Calculated properties

With r2SCAN meta-GGA, we obtain for Gd2Zn2O5 [R-3m] a maximum on-site magnetic moment of 6.79 μ_B, a volume magnetization μ0M of 0.00 T and an energy of the lowest non-ferromagnetic order relative to the ferromagnetic state of -6 meV per magnetic atom.
With r2SCAN meta-GGA, we obtain for YCoHfN3 [C2/m] (remark: the magnetic order is undecided) a maximum on-site magnetic moment of 0.96 μ_B, a volume magnetization μ0M of 0.17 T, a magnitude of the spin polarisation P at the Fermi energy of 82 % and an energy of the lowest non-ferromagnetic order relative to the ferromagnetic state of 1 meV per magnetic atom.
With r2SCAN meta-GGA, we obtain for SrCu4O3 [Pmmm] a maximum on-site magnetic moment of 0.51 μ_B, a volume magnetization μ0M of 0.00 T, a magnitude of the spin polarisation P at the Fermi energy of 0.00 % and an energy of the lowest non-ferromagnetic order relative to the ferromagnetic state of -104 meV per magnetic atom.
Calculations on Co2IrSn [F-43m] with r2SCAN meta-GGA yield a maximum on-site magnetic moment of 1.90 μ_B, a volume magnetization μ0M of 0.71 T and a magnitude of the spin polarisation P at the Fermi energy of 41 %.
With r2SCAN+U, we obtain for YPtCrO5 [P212121] (remark: the magnetic order is undecided) a maximum on-site magnetic moment of 2.40 μ_B, a volume magnetization μ0M of 0.40 T and an energy of the lowest non-ferromagnetic order relative to the ferromagnetic state of -1 meV per magnetic atom.
With r2SCAN+rVV10, we obtain for Mn2CrSbS6 [C2/c] a maximum on-site magnetic moment of 4.03 μ_B, a volume magnetization μ0M of 0.62 T, a magnitude of the spin polarisation P at the Fermi energy of 96 % and an energy of the lowest non-ferromagnetic order relative to the ferromagnetic state of 13 meV per magnetic atom.
With r2SCAN+rVV10, we obtain for TiCoZnSb2 [I4/mmm] a maximum on-site magnetic moment of 1.62 μ_B, a volume magnetization μ0M of 0.00 T, a magnitude of the spin polarisation P at the Fermi energy of 0.00 % and an energy of the lowest non-ferromagnetic order relative to the ferromagnetic state of -43 meV per magnetic atom.
Experimentally, BiMnO3 (monoclinic distorted perovskite, C2/c) has a saturation moment per atom of 0.784 μB (magnetization). Experimentally, BiMnO3 (monoclinic perovskite, C2) has an ordered moment of 3.2 μB (for Mn, 20 K, neutron powder diffraction). Calculations on BiMnO3 [Cc] with HSE06+D3 yield a maximum on-site magnetic moment of 3.26 μ_B and a volume magnetization μ0M of 0.69 T.
With r2SCAN+rVV10, we obtain for YMnAsTe [Pmmn] a maximum on-site magnetic moment of 3.95 μ_B, a volume magnetization μ0M of 0.00 T and an energy of the lowest non-ferromagnetic order relative to the ferromagnetic state of -413 meV per magnetic atom.
Calculations on K5Co7O12 [P1] with r2SCAN+U yield a maximum on-site magnetic moment of 2.76 μ_B, a volume magnetization μ0M of 0.07 T and an energy of the lowest non-ferromagnetic order relative to the ferromagnetic state of -203.9 meV per magnetic atom.
Calculations on BaFe2TiO6 [R3m] with r2SCAN+U yield a maximum on-site magnetic moment of 3.95 μ_B, a volume magnetization μ0M of 0.12 T and an energy of the lowest non-ferromagnetic order relative to the ferromagnetic state of -139 meV per magnetic atom.
With r2SCAN+rVV10, we obtain for Co3TiS5 [Cm] a maximum on-site magnetic moment of 2.13 μ_B, a volume magnetization μ0M of 0.07 T and a magnitude of the spin polarisation P at the Fermi energy of 18 %.
With r2SCAN+U, we obtain for CuPtO2 [I4122] a maximum on-site magnetic moment of 0.64 μ_B, a volume magnetization μ0M of 0.00 T and an energy of the lowest non-ferromagnetic order relative to the ferromagnetic state of -13 meV per magnetic atom.
Calculations on LaSbTe3 [P4/nmm] with r2SCAN+rVV10 yield a maximum on-site magnetic moment of 0.43 μ_B, a volume magnetization μ0M of 0.00 T, a magnitude of the spin polarisation P at the Fermi energy of 0.00 % and an energy of the lowest non-ferromagnetic order relative to the ferromagnetic state of -9 meV per magnetic atom.
With r2SCAN+U, we obtain for NiMnCr2O6 [R3] a maximum on-site magnetic moment of 2.95 μ_B, a volume magnetization μ0M of 0.85 T and an energy of the lowest non-ferromagnetic order relative to the ferromagnetic state of -32 meV per magnetic atom.
With HSE06 hybrid DFT, we obtain for Fe2GeO5 [P2/m] a maximum on-site magnetic moment of 3.99 μ_B, a volume magnetization μ0M of 0.00 T and an energy of the lowest non-ferromagnetic order relative to the ferromagnetic state of -251 meV per magnetic atom.
Calculations on Li2Mn2GeO5 [Cmc21] with r2SCAN+U yield a maximum on-site magnetic moment of 3.99 μ_B, a volume magnetization μ0M of 0.00 T and an energy of the lowest non-ferromagnetic order relative to the ferromagnetic state of -84 meV per magnetic atom.
With r2SCAN+U, we obtain for Rb14Fe17O32 [R32] a maximum on-site magnetic moment of 3.67 μ_B, a volume magnetization μ0M of 0.04 T and an energy of the lowest non-ferromagnetic order relative to the ferromagnetic state of -328 meV per magnetic atom.
Calculations on FeRhGa2 [I4/mmm] with r2SCAN meta-GGA yield a maximum on-site magnetic moment of 2.52 μ_B, a volume magnetization μ0M of 0.00 T, a magnitude of the spin polarisation P at the Fermi energy of 0.00 % and an energy of the lowest non-ferromagnetic order relative to the ferromagnetic state of -178 meV per magnetic atom.
With r2SCAN+U, we obtain for monoclinic Mo9O26 [P2/c] (remark: the magnetic order is undecided) a maximum on-site magnetic moment of 0.20 μ_B, a volume magnetization μ0M of 0.00 T and an energy of the lowest non-ferromagnetic order relative to the ferromagnetic state of 0.0 meV per magnetic atom.
Calculations on InNbRuS5 [P1] with r2SCAN+rVV10 yield a maximum on-site magnetic moment of 0.08 μ_B, a volume magnetization μ0M of 0.00 T and a magnitude of the spin polarisation P at the Fermi energy of 0.00 %.
In experiments on ZnCr2S4 (Fd-3m), the saturation moment per atom is 0.8571 μB (single crystal, in a saturating field, 1.5 K, pulsed-field magnetisation). Calculations on spinel ZnCr2S4 [Fd-3m] with r2SCAN meta-GGA yield a maximum on-site magnetic moment of 2.77 μ_B, a volume magnetization μ0M of 0.56 T and an energy of the lowest non-ferromagnetic order relative to the ferromagnetic state of 1 meV per magnetic atom.
With r2SCAN+rVV10, we obtain for AlTiS3 [Cm] (remark: the magnetic order is undecided) a maximum on-site magnetic moment of 0.57 μ_B, a volume magnetization μ0M of 0.00 T, a magnitude of the spin polarisation P at the Fermi energy of 4 % and an energy of the lowest non-ferromagnetic order relative to the ferromagnetic state of -1 meV per magnetic atom.
With r2SCAN meta-GGA, we obtain for Hf6CrMn3Ga2N2 [Imma] (remark: the magnetic order is undecided) a maximum on-site magnetic moment of 3.39 μ_B, a volume magnetization μ0M of 0.00 T and a magnitude of the spin polarisation P at the Fermi energy of 0.00 %.